DFT results

trigonal Pb5Ge3O11 (P3, no. 143) by revPBE → atomic volume 19.1 Å3/atom; vs experiment: volume = 16.76 Å³/atom (diffraction)
orthorhombic CaSnO3 (Pnma, no. 62) by optB88-vdW → G_iso 79.9 GPa, orientation-averaged Young's modulus 204 GPa, Poisson's ratio (polycrystalline average) 0.274, single-crystal elastic constant C11 278 GPa, single-crystal elastic constant C12 92.8 GPa, single-crystal elastic constant C13 109 GPa; vs experiment: shear modulus = 89.3 GPa (powder, ultrasonic interferometry)
monoclinic NiSO4·H2O (C2/c, no. 15) by rev-vdW-DF2 → calculated smallest direct gap 1.51 eV
cotunnite-type ThS2 by optB86b-vdW → cell parameter a 7.250 angstrom, b lattice parameter 4.260 angstrom, c-axis length 8.625 angstrom; vs experiment: a = 7.267, b = 4.273, c = 8.615 Å (diffraction, on the paper's own axes)
trigonal Ca(OH)2 (P-3m1, no. 164) by optB88-vdW → G_iso 23.4 GPa, orientation-averaged Young's modulus 58.4 GPa, Poisson's ratio (polycrystalline average) 0.250, single-crystal elastic constant C11 107 GPa, single-crystal elastic constant C12 34.2 GPa, single-crystal elastic constant C13 13.5 GPa; vs experiment: shear modulus = 21.2 GPa (single crystal, Brillouin scattering), Young's modulus = 52.2 GPa (single crystal, Brillouin scattering), Poisson's ratio = 0.23 (single crystal, Brillouin scattering), C11 = 102.8 GPa (single crystal, Brillouin scattering), C12 = 32.1 GPa (single crystal, Brillouin scattering), C13 = 8.4 GPa (portlandite, single crystal, Brillouin spectroscopy)
orthorhombic Ba2BiFeS5 (Pnma, no. 62) by revPBE → spin moment at the Fe site 3.32 Bohr magnetons; vs experiment: ordered moment = 3.78 μB (for Fe, at a low temperature, by neutron diffraction, on a powder)
europium iron garnet (Eu3Fe5O12) by r2SCAN0 → atomic volume 12.1 Å3/atom; vs experiment: volume = 12.20 Å³/atom (diffraction)
CdO (Fm-3m) by LAK → atomic volume 13.6 Å3/atom; vs experiment: volume = 12.95 Å³/atom (diffraction)
CoSn-type RhPb by PET-OMATPES (a learned potential that was trained on r2SCAN), at its own relaxed structure and not DFT's → atomic volume 21.0 Å3/atom; vs experiment: volume = 20.61 Å³/atom (diffraction)
orthorhombic Tl3PS4 (Pnma, no. 62) by r2SCAN → cell parameter a 8.916 angstrom, b lattice parameter 10.953 angstrom, c-axis length 9.102 angstrom; vs experiment: a = 8.733, b = 10.849, c = 8.959 Å (diffraction, on the paper's own axes)
monoclinic CsBa2SnS4Cl (P21/c, no. 14) by r2SCAN → cell parameter a 10.038 angstrom, c-axis length 12.678 angstrom, unit-cell angle β 90.89 degrees
hexagonal Laves phase ScFe2 (P63/mmc, no. 194) by PET-OMATPES (a learned potential that was trained on r2SCAN), at its own relaxed structure and not DFT's → formation energy from the elements -0.16 eV per atom
Fe2CoGa (F-43m) by LAK → atomic volume 12.7 Å3/atom; vs experiment: Fe2CoGa (Fm-3m): volume = 11.99 Å³/atom (diffraction)
L12 LuPt3 (Pm-3m, no. 221) by PBE+D3 → atomic volume 16.4 Å3/atom; vs experiment: volume = 16.33 Å³/atom (diffraction)
wolframite-type NiWO4, structure from r2SCAN with a Hubbard U correction by PBE0 → calculated smallest direct gap 4.88 eV; vs experiment: NiWO4 (P2/c): smallest direct gap = 3.0 eV (nanostructure, UV-Vis-NIR absorbance)
Heusler Ni2TiAl by MS2 → formation energy from the elements -0.60 eV per atom
rock-salt EuS by r2SCAN → cohesion energy 5.02 eV per atom; vs experiment: cohesive energy = 4.44 eV per atom (298 K)
LuAg2 (I4/mmm) by HSEsol → formation energy from the elements -0.34 eV per atom
CaGeO3 perovskite (Pnma) by r2SCAN → cell parameter a 5.293 angstrom, b lattice parameter 7.455 angstrom, c-axis length 5.266 angstrom; vs experiment: a = 5.269, b = 7.445, c = 5.261 Å (diffraction, on the paper's own axes)
eulytine (Bi4Si3O12) by HSE06+D3 → single-crystal elastic constant C33 158 GPa, single-crystal elastic constant C44 56.3 GPa, single-crystal elastic constant C66 56.3 GPa
scheelite-type BaMoO4 (I41/a) by PBEsol → bulk modulus 63 GPa; vs experiment: bulk modulus = 56 GPa (scheelite, high-pressure synchrotron powder X-ray diffraction)
antifluorite Na2S by PBE → calculated bandgap 2.44 eV
Cs3Bi2I6Cl3 (P-3m1) by BEEF-vdW → atomic volume 46.8 Å3/atom
pyrochlore Y2Ti2O7 (Fd-3m) by HSE06+D3 (remark: the highest polar mode's) → long-wavelength transverse optical (TO) phonon frequency 567 cm⁻¹
layered perovskite Sr2RuO4 by LDA → magnetic moment 0.00 μB per atom
BeAl6O10 (P21/c) by PET-OMATPES (a learned potential that was trained on r2SCAN), at its own relaxed structure and not DFT's → formation energy from the elements -3.29 eV per atom; vs experiment: BeAl6O10 (phase not stated): formation enthalpy = -5619.1 kJ/mol, or -3.4258 eV/atom (298 K)
LiF (Fm-3m) by MS2 → bulk modulus 78 GPa; vs experiment: bulk modulus = 69.58 GPa (NaCl structure, 298 K, from single-crystal elastic constants)
Li2SO4·H2O (P21), on the r2SCAN structure by G₀W₀@PBE → calculated smallest direct gap 9.48 eV
orthorhombic CsCeCdSe3 (Cmcm, no. 63) by PBE → atomic volume 34.9 Å3/atom; vs experiment: volume = 32.91 Å³/atom (153 K, diffraction)
Ta2AlC MAX phase (P63/mmc, no. 194) by r2SCAN+D4 → formation energy from the elements -0.60 eV per atom
orthorhombic YGa (Cmcm, no. 63) by revPBE → atomic volume 24.6 Å3/atom; vs experiment: volume = 23.79 Å³/atom (diffraction)
cubic Be2C (Fm-3m, no. 225) by MS2 → bulk modulus 212 GPa